First-principles data

| formula | measured | theory | result |
|---|---|---|---|
| cubic barium metastannate | band gap = 3.17 eV (cubic perovskite, single crystal, 5 K, optical absorption) | HSE06 | computed band gap 2.61 eV |
| spinel mercury thiochromite | - | SCAN | ΔE$_f$ -0.87 eV/atom |